Simulation summary

We ran DFT-PBEsol on Sc5Co [C2/m] (ε_biax = -1% in the (001) plane) and found that its DOS near EF (about ±0.2 eV) is 1.320 states/eV per atom, its ΔE vs. the undeformed cell is 1.949 meV atom⁻¹ and its average of the two in-plane principal stresses (tension taken as positive) is -1.379 GPa. We ran SOGGA on ordered Ba0.5Ca0.5IrO4 [C2] and found that its net magnetization is 0.17 μB per atom. When V6MnCo [Cmmm] (external pressure of 2.5 GPa) is calculated with HISS, the cell volume per atom is 11.8 Å³ per atom. When C15 ZrFe2 (ε_biax = -1% in the (001) plane) is calculated with EAM (force field), the cell volume per atom is 13.5 Å³ per atom. Experimentally, unstrained ZrFe2 (Fd-3m) has a volume of 14.83 Å³/atom (diffraction). When Sr2NCl [R-3m] is calculated with DFT-PBEsol (remark: without LO-TO splitting), the ω_max(Γ) is 388 cm-1. We ran DFT (LDA) on Zr3TaPt4Pd8 [I4/mmm] and found that its DOS near EF (about ±0.4 eV) is 0.807 states/eV per atom. We ran DFT-r2SCAN on Mn5Fe2Ni7 [P4/mmm] (ε_biax = +3.6% in the (001) plane) and found that its DOS near EF (about ±0.4 eV) is 0.579 states/eV per atom, its spin polarisation of the electronic states near the Fermi level is -51.06 %, its largest on-site spin moment is 3.922 Bohr magnetons, its ΔE vs. the undeformed cell is 24.93 meV atom⁻¹ and its average of the two in-plane principal stresses (tension taken as positive) is 9.084 GPa. When Sc2Al2B3N7 [Imm2] is calculated with DFT-r2SCAN, the cell volume per atom is 9.3 Å³ per atom.